First-principles data

Cs2LiGaF6 [P-3m1], neutral Cs vacancy, 30-atom cell; DFT (PBEsol); calculated largest energy gap near the Fermi level: 6.556 eV; calculated energy gap between occupied and unoccupied states: 0.000 eV
GeSiO4 [Pmn21], (100) surface, 8.3 Å film; DFT (PBEsol); surface energy per unit area: 2.32 J/m2
ordered CsCl0.5Br0.5 (10-10) [#166], 8.9 Å thick film; HSE06@PBE; calculated bandgap energy: 4.31 eV
SnGe3 [P3m1], neutral Ge vacancy (site 3 of 6), 32-atom cell; DFT (PBEsol); average outward displacement of the defect's nearest neighbors: -0.481 Å; largest atomic shift in the host crystal: 0.496 Å
ordered AlP0.5Sb0.5 (11-20) [#160], 8.3 Å thick film; HSE06@PBE; electron affinity χ: 3.91 eV
ordered Mg0.25Zn0.75O [#156], point defect Al(Zn) (site 3 of 6), Al doping level: 16.7%; DFT-LDA; calculated energy gap between occupied and unoccupied states: 0.000 eV; calculated largest energy gap near the Fermi level: 0.201 eV [lab value: Mg0.25Zn0.75O (alloy, P63mc): band gap = 3.83 eV (film, optical absorption)]
FeCoTe2 [#115]; rev-vdW-DF2; formation energy from the elements: -0.05 eV/atom
CoNiAl2 [#4]; MACE-MPA-0 (machine-learned potential); volume: 12.1 Å3/atom
ordered In0.25Ga0.25Al0.5N [#82], neutral point defect V(Ga), 40-atom host supercell; r2SCAN meta-GGA; total magnetization of the cell: 3 Bohr magnetons; maximum local spin moment: 0.475 Bohr magnetons
Ti3NbN4 [Cmmm], C substituting for N (next to 1 Nb and 5 Ti), 6.25% C; r2SCAN meta-GGA; lattice parameter a: 6.086 Å; b-axis length: 8.581 Å; unit-cell edge length c: 3.028 Å; average of the 6 shortest interatomic distances from the doping site: 2.119 Å; volumetric strain based on volume per atom: 0.385 %
TiMoTe4 [#187], point defect Sb(Te) (next to 3 Mo), Sb doping level: 6.25%; rev-vdW-DF2; DOS within ~0.4 eV of E_F: 0.566 states/eV per atom
Pt4SSe7 [Pm]; r2SCAN+rVV10; DOS within ~0.4 eV of E_F: 0.201 states/eV per atom
NaLiTaNbO6 [R3]; DFT (PBEsol); lattice parameter a: 5.335 Å; unit-cell edge length c: 13.77 Å; D_calc: 5.869 g cm⁻³; nearest-neighbor distance averaged over all atoms: 1.975 Å; average distance d_avg from Ta to the 6 nearest atoms: 1.993 Å; average distance d_avg from Nb to the 6 nearest atoms: 1.990 Å
RuIr (11-20) [#166], 4.0 Å thick film; DFT (PBEsol); DOS within ~0.2 eV of E_F: 1.233 states/eV per atom
Na2ReI3Br3, sheet; DFT (PBE); maximum local spin moment: 2.321 Bohr magnetons
Nb3WSe4S4 [#1]; PBE+D3(BJ) (remark: doubtful); DOS within ~0.4 eV of E_F: 0.554 states/eV per atom
beta-Ag2Te [P21/c]; r2SCAN+D3(BJ) (remark: doubtful); DOS within ~0.4 eV of E_F: 0.042 states/eV per atom
Hf4AlN3 [#194], point defect C(N) (site 1 of 2), C doping level: 16.7%; PW91; DOS within ~0.4 eV of E_F: 0.244 states/eV per atom
LaY [#160], neutral point defect C(i), 24-atom host supercell; DFT-LDA; DOS within ~0.4 eV of E_F: 1.447 states/eV per atom
Fe3Ni20B6 [#225], point defect Pt(Ni) (3-fold site), substitution level 1/20; DFT (PBE); substitutional energy: 0.06 eV
Ti6CN5 [#10], neutral point defect C(N) (site 3 of 3), 24-atom host supercell; DFT (PBEsol); DOS within ~0.4 eV of E_F: 0.358 states/eV per atom
Ga2AlAs2Sb (11-20) [#156], 8.3 Å thick film; DFT (PBE); surface energy per unit area: 0.51 J/m2
SnOS [#198], point defect F(O), substitution level 1/16; PBE+D3(BJ); calculated energy gap between occupied and unoccupied states: 0.000 eV
CdGeAs2 [#38], point defect In(Ge) (site 2 of 2), substitution level 1/8; DFT (PBE); DOS within ~0.4 eV of E_F: 0.294 states/eV per atom
PtPdTe4 [#14], neutral point defect V(Pt), 24-site supercell, all Δμ = 0 relative to the elemental phases; SevenNet-0 (machine-learned potential) (remark: doubtful: it includes the strain energy of another functional's geometry); formation enthalpy: 1.02 eV
ordered Ga0.75Al0.25P0.5As0.5 [#160], neutral point defect Ga(Al), 32-site supercell, all Δμ = 0 relative to the elemental phases; DFT (PBE); formation enthalpy: 0.29 eV
YSc2In3N6 [P3m1], neutral In vacancy (site 1 of 3), 36-atom cell; DFT (PBEsol); average outward displacement of the defect's nearest neighbors: 0.158 Å; largest atomic shift in the host crystal: 0.188 Å
ilmenite ZnSnO3; DFT (PBE); calculated bandgap energy: 1.33 eV [lab value: band gap = 3.7 eV (powder, optical absorption)]
TaN (10-10) [#189], 12.0 Å thick film; DFT (PBEsol); surface energy per unit area: 3.00 J/m2
MoSTe [#160]; rSCAN; calculated direct band gap: 1.484 eV
hexagonal Ni3Sn, point defect As(Sn), substitution level 1/6; DFT (PBEsol); lattice parameter a: 5.195 Å; unit-cell edge length c: 4.179 Å; average of the 12 shortest interatomic distances from the doping site: 2.551 Å; volumetric strain based on volume per atom: -1.718 %
PdNiSi [P31m]; rev-vdW-DF2; DOS within ~0.4 eV of E_F: 0.283 states/eV per atom